Ga_Co in ScCo4Al (space group #216) (1-in-16 replacement) was studied in SOGGA11, where its DOS within ~0.4 eV of EF equals 1.240 states/eV per atom, its spin polarisation in the vicinity of the Fermi level equals -32.22 % and its maximum site-projected spin moment equals 0.792 Bohr magnetons.
Ge_Zr (q = 0) (site 1 of 2) in Zr2TiGeO8 (space group #35) (pure-element reservoirs, 24-atom supercell) was studied in PET-OMat-S (machine-learned potential), where its E_f equals 5.89 eV.
Within r2SCAN+rVV10, Ca_W (q = 0) in CaW2B6 (space group #71) (pure-element reservoirs, 27-atom supercell) (remark: doubtful: it includes the strain energy of another functional's geometry) is found to have an E_f of 3.79 eV.
A neutral Al-on-Y antisite in Y2Cu4GaAl3 (space group P-4m2) (30-atom cell) was studied in LDA, where its DOS within ~0.4 eV of EF equals 0.440 states/eV per atom.
A neutral Au-on-Pd antisite in ZrRhPdAu (space group Pmmm) (32-atom cell) was studied in HSE12s (remark: doubtful: the average over energy may be far from the value at the Fermi level itself, and can even change the other way), where its DOS within ~0.4 eV of EF equals 0.426 states/eV per atom.
the FePt2 (10-10) surface (space group #194) (14.9 Å thick layer) was studied in HSE, where its theoretical VBM–CBM gap equals 0.00 eV.
Within HSE, Fe_Si (site 1 of 4) in 8H-SiC (doped with 12.5% iron) is found to have a lattice parameter a of 3.067 angstrom, a c lattice constant of 20.12 angstrom, an average distance from the dopant site to its 4 nearest neighbors of 1.887 angstrom and a relative change in volume per atom of -0.222 %.
InGaSSe (space group #31) was studied in r²SCAN (remark: doubtful: it relaxed to a cell whose proportions differ from the given one's by over 8%), where its ΘD (elastic) equals 212.2 K.
Os_i (q = 0) in BaOsFeO6 (space group #149) (27-site supercell) was studied in GGA-PBEsol (remark: doubtful), where its DOS within ~0.4 eV of EF equals 0.413 states/eV per atom, its spin polarisation in the vicinity of the Fermi level equals -4.57 %, its net spin magnetization integrated over the cell equals 7.575 Bohr magnetons and its maximum site-projected spin moment equals 2.986 Bohr magnetons.
Ti_Yb in YbHg (space group #221) (1-in-16 replacement) was studied in GGA-PBEsol, where its spin polarisation in the vicinity of the Fermi level equals 0.94 %.
Within r²SCAN, WTi2C2Si (space group #156) is found to have a lattice parameter a of 3.059 angstrom and a c lattice constant of 17.68 angstrom.
Within GGA-PBEsol, a neutral C vacancy (site 3 of 4) in Ta6MoC7 (space group C2/m) (42-atom cell, from the pure elements) is found to have an E_f of 0.29 eV.
Within r²SCAN, Ti6MoCo5 (space group #71) (remark: doubtful) is found to have a volume per atom of 13.7 A^3/atom.
V_As (q = 0) in AgNi2AsO6 (space group #146) (40-site supercell) was studied in HISS (remark: doubtful), where its theoretical max. energy gap near EF equals 1.317 eV, its theoretical electronic gap between occupied and empty levels equals 1.317 eV, its net spin magnetization integrated over the cell equals 9 Bohr magnetons and its maximum site-projected spin moment equals 1.756 Bohr magnetons.
Ca_Sr in SrRu2GeP (space group #107) (doped with 20% calcium) was studied in HSE, where its DOS within ~0.4 eV of EF equals 0.331 states/eV per atom.
Within r²SCAN, La2PdZn4Ga3 (space group #115) is found to have a DOS within ~0.4 eV of EF of 0.411 states/eV per atom.
In experiments on SrY2O4 (Pnma), the band gap is 6.1 eV (vacuum-ultraviolet reflectance). SrY2O4 (space group #63) was studied in DD-PBE0, where its theoretical VBM–CBM gap equals 5.34 eV.
Within MACE-MPA-0 (machine-learned potential), Mg_Ag in LaAgCdP2 (space group #156) (1-in-9 replacement) is found to have a substitutional energy of -1.01 eV.
In the lab, Sb (R-3m) shows a volume of 29.96 Å³/atom (4 K, diffraction). rhombohedral Sb (space group #166) was studied in GGA-PBEsol, where its volume per atom equals 30.0 A^3/atom.
Within r²SCAN, Sn_Nb (next to 9 Nb and 5 Ta) in Ta2Nb5 (space group #12) (1-in-20 replacement) is found to have a DOS within ~0.4 eV of EF of 1.157 states/eV per atom.
Within DD-PBE0, V_F (q = 0) in Rb2SiH5F (space group #107) (36-site supercell) (remark: doubtful) is found to have a theoretical max. energy gap near EF of 2.673 eV.
SrCaCl4 (space group Cmmm) was studied in r²SCAN, where its volume per atom equals 31.0 A^3/atom.
Within PBEsol+D3(BJ), Na2O (space group #136) is found to have a theoretical VBM–CBM gap of 1.08 eV.
Within r²SCAN, V_Fe (q = 0) (site 2 of 3) in Sc2HfFe9 (space group #166) (36-site supercell) is found to have a DOS within ~0.4 eV of EF of 0.626 states/eV per atom, a spin polarisation in the vicinity of the Fermi level of -20.98 %, a net spin magnetization integrated over the cell of 50.01 Bohr magnetons and a maximum site-projected spin moment of 2.408 Bohr magnetons.
V_Ni (q = 0) in MgScNi4 (space group #216) (24-site supercell) was studied in MS1, where its DOS within ~0.4 eV of EF equals 0.807 states/eV per atom.
TaNbRu3 (space group #63) was studied in GGA-PBEsol, where its volume per atom equals 15.3 A^3/atom.
Within SevenNet-0 (machine-learned potential), the (10-10) surface of Hf2RuAl3 (space group P63/mmc) (13.6 Å film) is found to have an E_surf of 1.43 J m-2.
the Sn2Ge3C (100) surface (space group #44) (3.9 Å thick layer) was studied in LDA, where its electron affinity χ equals 4.13 eV.
Within HSE03, a neutral Ta interstitial in HfZrTaS6 (space group P312) (27-atom cell) is found to have a DOS within ~0.4 eV of EF of 0.282 states/eV per atom.
The (100) surface of Pd5Cu2Sb (space group I4/mmm) (6.1 Å film) was studied in r²SCAN, where its DOS within ~0.2 eV of EF equals 0.482 states/eV per atom.
Within GGA-PBEsol, the Ni5Al (10-10) surface (space group #189) (3.7 Å thick layer) is found to have an E_vac − EF of 4.61 eV.
Within BEEF-vdW, the AcHO2 (100) surface (space group #11) (13.0 Å thick layer) is found to have an E_surf of 0.51 J m-2.